Simulation summary

MoW₂O₉ (Cmmm, no. 65) by WC (remark: doubtful: the gap is so narrow that the bands may be crossed or inverted) → computed energy gap 0.07 eV
Ag4CuNiSn2 (Pm), -3.6% biaxial strain in the (010) plane, other dimensions held by GGA-PBEsol → computed energy gap 0.00 eV
SiSn (P63mc), started as P63mc (form 2) by DFT-LDA → computed energy gap 0.23 eV
BeFeNi₂ (P4/mmm, no. 123), (001)-plane biaxial strain: +2.25% by optB88-vdW → computed energy gap 0.00 eV
Hf₂NiCu (Amm2, no. 38), (010)-plane biaxial strain: -0.8% by WC → computed energy gap 0.00 eV
NiCl2 (P-3m1), at 3 GPa by rev-vdW-DF2 → computed energy gap 0.72 eV [measured: NiCl2 (R-3m) at ambient pressure: band gap = 4.7 eV (single crystal, 100 K, photoconductivity)]
W3SnSSe7 (P3m1), -1.6% biaxial strain in the (0001) plane by GFN1-xTB (tight binding) (remark: doubtful: it relaxed to a cell whose proportions differ from the given one's by over 8%) → computed energy gap 0.00 eV
CrO₃ (Ama2, no. 40) by GW (G0W0@PBE) (remark: doubtful: the step to a band edge, which was taken from another method's bands, may not hold here) → computed energy gap 3.99 eV [measured: optical gap = 2.0 eV (crystalline)]
VSnO₄ (Pnc2, no. 30) by r2SCAN meta-GGA → computed energy gap 0.24 eV
GeBi₄Te₇ (P3̄m1, no. 164) by HSE06@PBE → computed energy gap 0.65 eV [measured: band gap = 0.21 eV (electrical resistivity)]
Cd₃InAlO₆ (R3m, no. 160) by revPBE → computed energy gap 0.16 eV
MgZn3Te4 (Amm2), +1.5% biaxial strain in the (001) plane, other dimensions held by r2SCAN meta-GGA → computed energy gap 1.65 eV [measured: unstrained MgZn3Te4 (alloy, F-43m): band gap = 2.4 eV (UV-vis-NIR transmittance)]
TlSbO₂ (P4mm, no. 99), (001)-plane biaxial strain: -2.25% by GW (G0W0@PBE) (remark: doubtful: the step to a band edge, which was taken from another method's bands, may not hold here) → computed energy gap 1.33 eV
Ni₃GeSi₂ (Pmm2, no. 25), (001)-plane biaxial strain: +2% by revTPSS → computed energy gap 0.00 eV
galena (PbS) (Fm3̄m, no. 225) by GW (G0W0@PBE) → computed energy gap 0.61 eV [measured: band gap = 0.41 eV (bulk)]
monoclinic LiBO₂, uniaxially strained by -0.75% along [001] by HSE06@PBE → computed energy gap 7.51 eV [measured: unstrained LiBO2 (P21/c): optical gap = 7.56 eV (vacuum-UV transmission cutoff)]
wurtzite BeO (P63mc) by HSE06@PBE → computed energy gap 9.51 eV [measured: band gap = 10.59 eV (wurtzite)]
GeZrSi₂O₈ (Amm2, no. 38), at a pressure of 1.5 GPa by GGA-PBEsol → computed energy gap 3.29 eV
LiBiO₃ (R3̄c, no. 167), at a pressure of 2.5 GPa by PBE0@PBE → computed energy gap 2.57 eV [measured: LiBiO3 (Pccn) at ambient pressure: optical gap = 1.8 eV (diffuse reflectance)]
Cu₂S (Pn3̄m, no. 224), (001)-plane biaxial strain: +1.5% by DFT-LDA → computed energy gap 1.09 eV [measured: Cu2S (P21/c): band gap = 1.2 eV (p-type)]
α-Ti (P63/mmc), +2.4% biaxial strain in the (0001) plane, other dimensions held by revTPSS → computed energy gap 0.00 eV [measured: unstrained Ti (P63/mmc): band gap = 0 eV (a metal, no gap)]
ZrSiO₄ (Cmmm, no. 65) by GW (G0W0@PBE) → computed energy gap 3.13 eV [measured: ZrSiO4 (amorphous): band gap = 6.0 eV]
ordered Cd₀.₅Zn₀.₅Br₂, nanosheet, fixed CdZnCl₄ cell by PBE+U → computed energy gap 3.50 eV
PdTa₂Te₅, nanosheet by GGA-PBEsol → computed energy gap 0.00 eV